We ran r²SCAN on V4GeSn3 in Cm and found that its mass density is 6.605 g cm⁻³, its mean NN distance is 2.564 Å, its a-axis length is 8.365 Å, its cell length b is 5.557 Å, its c is 6.893 Å and its cell angle beta (conventional cell) is 96.99 degrees.

When TiTaSeTe3 in No. 156 is calculated with rev-vdW-DF2, the mass density is 7.373 g cm⁻³, the mean NN distance is 2.725 Å, the a-axis length is 3.643 Å, the c is 13.53 Å and the avg. NN distance at the Ti site (6 neighbors) is 2.693 Å.

When SnO2 in No. 181 is calculated with r²SCAN, the mass density is 3.670 g cm⁻³, the mean NN distance is 1.925 Å, the a-axis length is 5.989 Å, the c is 6.586 Å and the avg. NN distance at the Sn site (4 neighbors) is 1.925 Å. As measured, SnO2 (cassiterite, P42/mnm) has a density of 6.993 g/cm³.

When Cr2Te3 in No. 148 is calculated with GGA-PBEsol, the mass density is 7.089 g cm⁻³, the mean NN distance is 2.679 Å, the a-axis length is 6.714 Å, the c is 17.53 Å and the avg. NN distance at the Te site (4 neighbors) is 2.688 Å. Experimentally, Cr2Te3 (P-31c) has a density of 7 g/cm³.

When AgAsO3 in R3m is calculated with r²SCAN, the mass density is 5.353 g cm⁻³, the mean NN distance is 1.810 Å, the a-axis length is 5.683 Å and the avg. NN distance at the As site (3 neighbors) is 1.652 Å.

When WMo3N4 in No. 42 is calculated with r²SCAN, the mass density is 10.95 g cm⁻³, the mean NN distance is 2.153 Å, the a-axis length is 5.702 Å, the cell length b is 11.38 Å and the c is 9.871 Å.

When Sn2SSe in No. 123 is calculated with DFT-LDA, the mass density is 5.915 g cm⁻³, the mean NN distance is 2.902 Å, the a-axis length is 4.104 Å, the c is 5.806 Å and the avg. NN distance at the Sn site (6 neighbors) is 2.903 Å.

When Sn3C2Ge in No. 156 is calculated with rev-vdW-DF2, the mass density is 6.258 g cm⁻³, the mean NN distance is 2.282 Å, the a-axis length is 3.778 Å, the c is 19.44 Å and the Sn-site bond distance averaged over the first neighbor shell is 2.264 Å.

When C40 NbSi2 in P6222 is calculated with GGA-PBEsol, the mass density is 5.741 g cm⁻³, the mean NN distance is 2.570 Å, the a-axis length is 4.770 Å, the c is 6.565 Å and the avg. NN distance at the Nb site (10 neighbors) is 2.693 Å. Measurements on it find a density of 5.65 g/cm³ (CrSi2 type, from lattice parameters) and a = 4.79, c = 6.59 Å.

When CdZnTe2 in P3m1 is calculated with GGA-PBEsol, the mass density is 5.788 g cm⁻³, the mean NN distance is 2.681 Å, the a-axis length is 4.424 Å, the c is 7.328 Å and the avg. NN distance at the Te site (4 neighbors) is 2.725 Å.

We ran GGA-PBEsol on TiPtNi2Si4 in No. 6 and found that its mass density is 7.224 g cm⁻³, its mean NN distance is 2.322 Å, its a-axis length is 5.308 Å, its cell length b is 3.534 Å, its c is 5.792 Å and its cell angle beta (conventional cell) is 90.85 degrees.

We ran GGA-PBE on Mn3IrP in No. 115 and found that its mass density is 8.043 g cm⁻³, its mean NN distance is 2.337 Å, its a-axis length is 3.939 Å, its c is 5.164 Å and its avg. NN distance at the P site (6 neighbors) is 2.344 Å.